DFT results

Formula, Symmetry, System, Method, Remark, Result, observed
LaCuSi, "P6_3/mmc, hexagonal", "Ga(Si), site fraction 1/8", PET-MAD-S 1.6 (machine-learned potential), -, substitution energy 0.63 eV, -
HfTaSi, "Pnma, orthorhombic", "Vac(Hf)^{0}, 24-atom supercell", DFT (PBEsol), -, "near-Fermi-level density of states (DOS, window half-width ≈ 0.4 eV) 0.616 states/eV per atom", -
(100)-oriented FeCoNi surface, "I4mm, tetragonal", 3.7 Å slab, DFT (PBEsol), -, "near-Fermi-level density of states (DOS, window half-width ≈ 0.2 eV) 1.198 states/eV per atom; spin polarisation in the vicinity of the Fermi level -72.46 %; largest local magnetic moment (spin contribution) 2.728 Bohr magnetons", -
InGa2Al3P6, "Cm, monoclinic", -, PET-OMat-S+D3(BJ) (machine-learned potential), -, bulk modulus K 81 GPa, -
(001)-oriented B1 cesium chloride surface, -, 3.4 Å slab, HSE06@PBE, -, "calculated direct gap Eg,dir 5.620 eV", bulk CsCl (Pm-3m): band gap = 8.3 eV
(110)-oriented half-Heusler yttrium platinum antimonide surface, -, 11.5 Å slab, DFT (PBE), "doubtful: the k-points may have missed a band edge, or a crossing of bands", IP 3.66 eV, -
Zn2Te3O8, C2/c, -, DFT (PBEsol), -, ΔHf -1.26 eV per atom, "formation enthalpy = -1722 kJ/mol (powder, 298.15 K, acid-solution calorimetry in 5 N HCl)"
ZrGeTe4, "Cmc2_1, orthorhombic", "two-dimensional crystal, thickness of 2 layers", DFT-LDA, -, electron affinity χ 4.46 eV, -
(010)-oriented ordered Hf0.5Ti1.5N surface, "Amm2, orthorhombic", 13.9 Å slab, r2SCAN meta-GGA, -, "near-Fermi-level density of states (DOS, window half-width ≈ 0.2 eV) 0.612 states/eV per atom", -
covellite copper monosulfide, "P6_3/mmc, hexagonal", -, r2SCAN meta-GGA, -, "near-Fermi-level density of states (DOS, window half-width ≈ 0.4 eV) 0.299 states/eV per atom", -
lead(II) bromide (PbBr2), "P6_3mc, hexagonal", "two-dimensional crystal, 1L", DFT-LDA, -, IP 7.05 eV, -
ZrTiNbN3, "I4mm, tetragonal", -1% biaxial strain in the (001) plane, DFT (PBE), -, a 3.105 Å; unit-cell parameter c 13.40 Å, -
TaTiAl6, "P-6m2, hexagonal", "Vac(Al)^{0} (site 2 of 2), 24-atom supercell, elemental reference states", SevenNet-0 (machine-learned potential), -, defect formation energy 1.37 eV, -
Ga4TeSeS2, "P3m1, trigonal", "Vac(Se)^{0}, 32-atom supercell", PBE+D3(BJ), -, average outward displacement of the defect's nearest neighbors -0.192 Å; displacement d_max of the most displaced host atom 0.197 Å, -
anti-NiAs-type niobium nitride, -, "Vac(Nb)^{0}, 36-atom cell, N-rich growth conditions", PET-OMAD-S (machine-learned potential), -, defect formation energy -0.96 eV, -
L12 ZrIr3, -, -, DFT (PBE), -, a 3.977 Å; ρ 17.64 g cm⁻³; mean NN distance 2.812 Å; closest atom–atom distance 2.812 Å, a = 3.94 Å (diffraction)
FeB-type TiSi, Pnma, "(100) surface, 9.8 Å film", DFT (PBEsol), -, vacuum work function 3.03 eV, -
gold (Au), -, "Pt(Au), site fraction 1/27", MS2, doubtful: it includes the strain energy of another functional's geometry, substitution energy -0.07 eV, -
(100)-oriented AgCu2Sn surface, "Pmn2_1, orthorhombic", 4.4 Å slab, PET-OMAD-S (machine-learned potential), -, surface energy per unit area 0.89 J/m2, -
(100)-oriented KAg2AsO4 surface, "I-42m, tetragonal", 5.9 Å slab, r2SCAN meta-GGA, -, surface energy per unit area 0.39 J/m2, -
(11-20)-oriented ordered Sc0.5Ga0.5N surface, "P3m1, trigonal", 8.5 Å slab, DFT (PBE), -, calculated bandgap energy 1.76 eV, -
Ba2CaIrO6, "Fm-3m, cubic", "La(Ba), site fraction 1/6", DFT-LDA, -, substitution energy -1.81 eV, -
GeBi3SbTe7, "P3m1, trigonal", "Bi(Te)^{0} (site 2 of 7), 36-atom supercell", DFT (PBEsol), -, calculated largest spacing between adjacent energy levels near the Fermi level 0.364 eV; calculated energy of the lowest unoccupied state relative to the highest occupied state 0.000 eV, -
(001)-oriented PdNi5 surface, "P2/m, monoclinic", 6.1 Å slab, vdW-DF-cx, -, vacuum work function 5.04 eV, -
(100)-oriented TiMo surface, "Cmmm, orthorhombic", 6.3 Å slab, DFT-LDA, doubtful: it includes the strain energy of another functional's geometry, surface energy per unit area 2.92 J/m2, -
NbVN2, "P3m1, trigonal", -, DFT-LDA, -, "near-Fermi-level density of states (DOS, window half-width ≈ 0.4 eV) 0.569 states/eV per atom", -
α-magnesium antimonide, -, "Vac(Sb)^{0}, 45-atom supercell at -1.5% equibiaxial strain parallel to (0001), Mg-rich growth conditions", BLYP, doubtful: it includes the strain energy of another functional's geometry, defect formation energy 0.70 eV, -
TlBiTe2, -, "(11-20) film, about 11 Å thick", r2SCAN+rVV10, -, electron affinity χ 4.26 eV, -
LaYAl6, "P-6m2, hexagonal", "Vac(La)^{0}, 48-atom supercell", r2SCAN meta-GGA, -, "near-Fermi-level density of states (DOS, window half-width ≈ 0.4 eV) 0.360 states/eV per atom", -
fcc cobalt, -, -, DFT (PBE), -, "near-Fermi-level density of states (DOS, window half-width ≈ 0.4 eV) 1.089 states/eV per atom; spin polarisation in the vicinity of the Fermi level -73.10 %; largest local magnetic moment (spin contribution) 1.733 Bohr magnetons", "Co (cubic close-packed (fcc), nanocrystalline, Fm-3m): ordered moment = 1.8 μB (film, 21.6 nm, for Co, 300 K, SQUID magnetometry)"
B4AlNSb4, "Cm, monoclinic", "Vac(Sb)^{0} (site 4 of 4), 30-atom supercell, elemental reference states", revTPSS, doubtful: it includes the strain energy of another functional's geometry, defect formation energy 4.55 eV, -
arsenic (As), -, "Se(As) in a sheet, in-plane εxx = εyy = +2%, 1/32 substitution", HSE06+D3(BJ), -, IP 3.96 eV, -